DFT results

At the DFT (PBEsol) level, ScAuAg2 (space group I4/mmm) shows a ΘD (elastic) of 263.1 K.
As measured, AgAlSe2 (chalcopyrite, I-42d) has a band gap of 2.55 eV. According to DFT (r2SCAN), tetragonal AgAlSe2 (space group P-4m2) has a calculated band-gap energy of 1.3 eV.
According to DFT (PBEsol), Zr3Hf2AlC2 (space group P3m1) has a stiffness matrix element C33 of 232.7 GPa, a stiffness matrix element C44 of 68.85 GPa, a Poisson's ratio (Voigt–Reuss–Hill average) of 0.244, a polycrystalline longitudinal sound velocity of 5.410 km s⁻¹, a polycrystalline transverse sound velocity of 3.146 km s⁻¹ and a ΘD (elastic) of 402.2 K.
According to DFT (PBEsol), Li2CaOS (space group P4/mmm) has an incompressibility of 70 GPa.
According to SevenNet-l3i5 (machine-learned potential), Ag2Ga2SeSTe2 (space group C2) has an atomic volume of 28 Å³/atom.
As measured, MgTa2O6 (P42/mnm) has an optical gap of 4.28 eV (at an unstated temperature, from the absorption edge in transmission, on a single crystal). According to DD-RSH-CAM, tetragonal MgTa2O6 (space group P4_2/mnm) (+0.8% [110] uniaxial strain) has a calculated direct gap Eg,dir of 5.525 eV.
According to r2SCAN+D3(BJ), laitakarite (Bi4Se3) (+3% biaxial strain parallel to (0001)) (remark: without LO-TO splitting) has a maximum zone-center phonon frequency (no LO-TO splitting) of 156 cm^-1.
At the DFT (PBEsol) level, monoclinic RbAg2AuS2 (space group C2/m) (-0.8% biaxial strain parallel to (010)) shows a frequency of the lowest Γ-point optical mode (negative values denote imaginary frequencies) of 49.94 cm^-1, an average ε∞ of 5.764 and an orientationally averaged refractive index in the long-wavelength limit of 2.401.